First-principles data

cubic antiperovskite Mn3ZnC (in the ferromagnetic phase) was studied in PBE, where its cell parameter a equals 3.873 angstrom, its theoretical density equals 6.923 g cm⁻³ and its mean nearest-neighbor separation equals 2.097 angstrom. In experiments on Mn3ZnC (cubic antiperovskite, Pm-3m), a = 3.925 Å.
Ge2ZrSiO6 (#38) was studied in r2SCAN+rVV10, where its electron effective mass m* equals 0.48 m₀.
BaSrHfTiO6 (#25) was studied in vdW-DF2, where its formation energy from the elements equals -3.67 eV/atom.
Mn2Ag4GaSi (#166) was studied in PBE, where its density of states within about 0.2 eV of the Fermi energy equals 0.334 states/eV per atom, its spin polarization ratio near the Fermi energy equals -15.31 % and its max. atomic spin moment m_s equals 3.880 μ_B.
Within r2SCAN, CuS2 (copper disulfide) (#205) ([111] axis strained uniaxially by -1%) is found to have a mean atomic volume of 16.0 Å³ per atom. Measurements on unstrained CuS2 (Pa-3) find a volume of 16.17 Å³/atom (diffraction).
CdInAlO4 (#160) was studied in PBEsol, where its calculated E_g^dir equals 1.115 eV.
MnFePtNi (#47) ([100] axis strained uniaxially by +1.6%) was studied in WC, where its magnetization M equals 1.74 μ_B/atom.
Within revTPSS, FeVO4 (Cmcm) (remark: not the ground state) is found to have a magnetization M of 0.83 μ_B/atom.
Within PET-OMAD-S (machine-learned potential), Pb2Nb2O7 pyrochlore is found to have a mean atomic volume of 13.9 Å³ per atom.
AuInAs2 (P4/mmm) was studied in PW91 (remark: doubtful: it includes the strain energy of another functional's geometry), where its formation energy from the elements equals 0.27 eV/atom.
NaInBr4 (#166) was studied in revPBE (remark: doubtful: it includes the strain energy of another functional's geometry), where its formation energy from the elements equals -0.87 eV/atom.
paraelectric SnPS3 (biaxial ε_∥ = -0.75%, (001) plane) was studied in PBE, where its calculated band gap equals 1.74 eV.